Within vdW-DF, CuAgGeO3 in Pmm2, orthorhombic is found to have a largest atomic spin magnetic moment of 0.001 μ_B.
Within PBEsol, NaCrSe2 in R-3m (+4.5% shear strain between [0001] and [1-100]) is found to have a largest atomic spin magnetic moment of 2.793 μ_B, a strain energy Es of 3.717 meV per atom and a shear stress τ of 1.351 GPa. As measured, unstrained NaCrSe2 (R-3m) has an ordered moment of 2.3 μB (for Cr, neutron diffraction).
Within r2SCAN, MgCo3Zn4O8 in P3m1, trigonal is found to have a largest atomic spin magnetic moment of 2.600 μ_B.
Within PBE, LaMn4Al8 in I4/mmm, tetragonal is found to have a largest atomic spin magnetic moment of 2.090 μ_B.
Within r2SCAN, V4Mn2Fe3O18 in P-1, triclinic is found to have a largest atomic spin magnetic moment of 4.080 μ_B.
CdMnTe2 in Cm, monoclinic ((001) biaxial strain, ε∥ = +1.5%, ε⊥ = 0) was studied in PBEsol0, where its largest atomic spin magnetic moment equals 4.446 μ_B.
VAsCl in Amm2, orthorhombic (-4.5% equibiaxial strain in (100)) was studied in rVV10 (remark: doubtful), where its largest atomic spin magnetic moment equals 0.223 μ_B.
MnZnO3 in R32 (+1.5% biaxial strain in the (0001) plane) was studied in r2SCAN, where its largest atomic spin magnetic moment equals 2.441 μ_B.
Ni3TeO6 in R3, rhombohedral was studied in B3LYP, where its largest atomic spin magnetic moment equals 1.682 μ_B. When Ni3TeO6 (R3) is measured, the ordered moment is 1.93 μB (for Ni, 1.5 K, neutron powder diffraction).
Hf2Zr7Co2As4 in P4/mbm was studied in PBE, where its largest atomic spin magnetic moment equals 0.000 μ_B.
Y2Mn12P7 in P-6 was studied in PBE, where its largest atomic spin magnetic moment equals 2.550 μ_B.
Within PBE, HfCr12Al3 in P4/mmm, tetragonal is found to have a largest atomic spin magnetic moment of 2.240 μ_B.
Within LDA, cubic Mo4GaSe8 (-1.6% equibiaxial strain in (001)) (remark: doubtful: the smearing may have much effect on the result) is found to have a largest atomic spin magnetic moment of 0.000 μ_B.
Ag2GaVTe4 in I-4 (+3% uniaxial strain along [001]) was studied in PBE0, where its largest atomic spin magnetic moment equals 2.011 μ_B.
TiV2NbO8 in C2/m, monoclinic was studied in HSE06, where its largest atomic spin magnetic moment equals 1.461 μ_B.
Within PBE0, MnCl2 in P4_2/nmc, tetragonal (keeping the ZnCl2 lattice) is found to have a largest atomic spin magnetic moment of 4.526 μ_B.
Within HSE06, CuZrWO6 in P4_2nm, tetragonal is found to have a largest atomic spin magnetic moment of 0.777 μ_B.
Within r2SCAN, Pb5ZrV4O15 in Pmm2, orthorhombic is found to have a largest atomic spin magnetic moment of 1.010 μ_B.
MnSe in P6_3/mmc, hexagonal (+0.5% equibiaxial strain in (10-10)) was studied in rSCAN, where its largest atomic spin magnetic moment equals 4.093 μ_B.
Within r2SCAN, TlFeW2O8 in P2/c is found to have a largest atomic spin magnetic moment of 4.130 μ_B.
Within TPSS, ordered MnS0.5Se0.5 in C222, orthorhombic ([001], [100] shear strain component = +1.12%) is found to have a largest atomic spin magnetic moment of 4.095 μ_B.
CaMnAsBi in I4/mmm (+4.5% biaxial strain in the (001) plane) was studied in HSE03, where its largest atomic spin magnetic moment equals 4.188 μ_B.
Y2MnC4 in Ibam, orthorhombic was studied in PBE, where its largest atomic spin magnetic moment equals 0.950 μ_B.
Ca6MnN5 in P6_3/mcm, hexagonal (antiferromagnetic order between adjacent (0001) planes) was studied in PBEsol, where its largest atomic spin magnetic moment equals 1.725 μ_B and its energy difference ΔE with respect to the ferromagnetically initialised state equals -1.22 meV per Mn atom.
WVMo2Te8 in P3m1, trigonal was studied in rev-vdW-DF2, where its largest atomic spin magnetic moment equals 0.843 μ_B.
Sr2ZrRuO6 in P4/mmm was studied in HSE06, where its largest atomic spin magnetic moment equals 1.256 μ_B.
Within r2SCAN+rVV10, BaFe2SnO6 in R3 is found to have a largest atomic spin magnetic moment of 3.965 μ_B.
Mg3VO4 in Pm-3m was studied in vdW-DF-C09, where its largest atomic spin magnetic moment equals 2.369 μ_B.
La3Ni3Si7 in Amm2, orthorhombic was studied in PBE, where its largest atomic spin magnetic moment equals 0.000 μ_B.
Within PBE, FeCoF4 in Cmmm (-0.8% uniaxial strain along [010]) is found to have a largest atomic spin magnetic moment of 3.627 μ_B.
Within r2SCAN, Li2NiMn3O8 in R-3m, rhombohedral ((0001) biaxial strain, ε∥ = +1%, ε⊥ = 0) (remark: not the ground state) is found to have a largest atomic spin magnetic moment of 2.595 μ_B. When unstrained LiNi0.5Mn1.5O4 (cation-ordered cubic spinel, P4332) is measured, the ordered moment is 2.8 μB (for Mn, 5 K, neutron powder diffraction).
Within PBE, Ti4Fe6CoGe6 in Im-3m, cubic is found to have a largest atomic spin magnetic moment of 1.110 μ_B.